Computed values

- trigonal Zr3W3Al2C4 [No. 164]: PET-OMat-S (machine-learned potential) (remark: without LO-TO splitting) top zone-centre optical mode 663 cm-1
- cubic double perovskite barium zinc tungstate: PBEsol (remark: without LO-TO splitting) top zone-centre optical mode 802 cm-1; vs experimental value: highest zone-centre phonon = 822 cm⁻¹ (powder, Raman)
- trigonal ScAl2N3 [No. 156]: PET-OMat-S (machine-learned potential) (remark: without LO-TO splitting) top zone-centre optical mode 755 cm-1
- trigonal ordered Cd0.5Zn0.5Se [No. 156], +1% biaxial strain in the (0001) plane: PET-MAD-S 1.6 (machine-learned potential) (remark: without LO-TO splitting) top zone-centre optical mode 206 cm-1